Computed values

crystal	symmetry	case	functional	remark	result	experimental value
UNiSn5	No. 123	-	HSEsol	-	computed band-gap energy 0.00 eV	-
CaAl2S4	No. 97	+1.6% [100] uniaxial strain	PET-OMAD-S (machine-learned potential)	-	elastic strain energy 0.643 meV per atom; uniaxial stress (tension positive) 0.613 GPa	-
Cs2CdPbO4	No. 2	-	HSE06	doubtful: it includes the strain energy of another functional's geometry	energy difference ΔE with respect to the P2/m ordered configuration -4.739 meV per atom	-
ordered Sn0.5Ge0.25Si0.25	No. 166	-	HSE06	-	computed band-gap energy 0.00 eV	-
Sr2CaGa2As4	C2/m	on the lattice of Sr2CaIn2As4	r2SCAN	-	mean nearest-neighbour distance 2.714 angstrom; average Ga-site bond length (4 nearest neighbors) 2.576 angstrom	-
MgLi2SiS4	No. 40	-	PET-OMat-S (machine-learned potential)	-	bulk modulus B 28 GPa	-
ordered Ba0.75Ca0.25S	No. 51	-	r2SCAN	-	electron effective mass m* 0.50 m_e	-
RuSnPb	Ima2	-	PET-OMat-S (machine-learned potential)	-	cell volume per atom 21.2 A^3/atom	-
Cd7HgS6Se2	P3m1	-	SevenNet-0 (machine-learned potential)	without LO-TO splitting	highest optical phonon frequency at Γ 270 cm-1	-
ordered SnSi2.5Ge1.5C2	No. 160	at a pressure of 1 GPa	r2SCAN+rVV10	-	density of electronic states g(E) within roughly 0.4 eV on either side of the Fermi level 0.174 states/eV per atom	-
In2GeTe4	No. 119	cell parameters taken from Bi2GeTe4	PBEsol	-	density of electronic states g(E) within roughly 0.2 eV on either side of the Fermi level 0.615 states/eV per atom	-
Cu7Al	No. 139	-	r2SCAN	-	density of electronic states g(E) within roughly 0.2 eV on either side of the Fermi level 0.261 states/eV per atom	-
CoNiSn6	No. 148	-	PBEsol	-	density of electronic states g(E) within roughly 0.2 eV on either side of the Fermi level 0.610 states/eV per atom	-
CsGeO6Cl	No. 149	+0.8% [11-20] uniaxial strain	HSE06	-	cell volume per atom 14.6 A^3/atom	-
Pb2CdS2Se	No. 12	-	PET-MAD-S 1.6 (machine-learned potential)	-	arithmetic mean of the Voigt and Reuss shear moduli 22.69 GPa; VRH Young's modulus 60.11 GPa; max. Γ phonon freq. (computed cell) 230.5 cm-1; energy difference ΔE with respect to the Imm2 ordered configuration -1.229 meV per atom; VRH Poisson's ratio 0.325; polycrystalline longitudinal sound velocity 3.466 km/s	-
Cu	No. 139	-	MS2	-	cell volume per atom 11.2 A^3/atom	Cu (Fm-3m): volume 11.81 Å³/atom (diffraction)
NbIr2Al3	P4/mmm	-	rMS-RPBEl	-	E_f -0.77 eV/atom	-
Rh3Ni7	No. 12	biaxially strained by +2% in the (100) plane	vdW-DF-cx	-	computed band-gap energy 0.00 eV	-
Ag	No. 225	-	PBEsol	-	bulk modulus B 119 GPa	bulk modulus 103.6 GPa
RaMnTeO6	No. 149	at a pressure of 4 GPa	HSE06	-	total magnetic moment per atom 0.33 μ_B/atom	-
ordered Cs0.5Rb0.5O	No. 20	ordered, space group C2, 75% unlike pairs	PBEsol	-	energy difference ΔE with respect to the C2/c ordered configuration 0.689 meV per atom	-
C2N4O4Te3	No. 15	+1.2% [010] uniaxial strain	HSE06+D3	-	unit-cell parameter a 14.31 angstrom; b 9.251 angstrom; lattice parameter c 9.166 angstrom; ρ 3.538 g/cm3; mean nearest-neighbour distance 1.506 angstrom; shortest O–neighbor distance in the first coordination shell 1.225 angstrom	-
AgCu2TiSe4	No. 121	-	PBEsol+DMFT	-	max. long-lived d moment (PM state) 0.069 μB; instantaneous d-shell moment (maximum over sites) 1.512 μB; quasiparticle mass renormalization 1.012	-
C2H4FNS	P-1	-	HSE06+D3(BJ)	-	computed lowest direct bandgap 4.129 eV	-